| compound | symmetry | system | method | result | experiment |
|---|---|---|---|---|---|
| CuIn2SnO6 | P-6m2 | at 5 GPa | r²SCAN+rVV10 | magnetic moment 0.12 μB per atom | - |
| TaNbCN | P3m1 | +2.4% biaxial strain in the (0001) plane | PW91 | near-Fermi-level density of states (DOS, window half-width ≈ 0.2 eV) 0.648 states/eV per atom | - |
| L12 yttrium trialuminide | Pm3̄m | - | r²SCAN | bulk modulus B0 81 GPa | - |
| Ba₂HfZrO₆ | P4/mmm | - | AM05 | computed electronic band gap 3.29 eV | - |
| PtO | P42/mmc | - | r²SCAN | mass per unit volume 13.61 g/cm3; mean nearest-neighbour distance 2.045 Å; lattice constant a 3.124 Å; lattice parameter c 5.280 Å; mean distance d_avg of the 4 nearest atoms from the O site 2.045 Å | density 14.1 g/cm³ (tetragonal, 298 K), a = 3.046, c = 5.351 Å (tetragonal) |
| lanthanum niobate | P4̄m2 | - | r²SCAN | atomic volume 12.6 Å3/atom | LaNbO4 (C2/c): volume 13.85 Å³/atom (diffraction) |
| Ge3SeTe2 | C2/m | - | GGA-PBEsol | computed electronic band gap 0.15 eV | - |
| Al₂Sc₂InGa₂N₇ | Imm2 | - | PET-OMAD-S (machine-learned potential) | lowest Γ-point phonon frequency excluding acoustic modes (imaginary reported as negative) -160.7 cm-1 | - |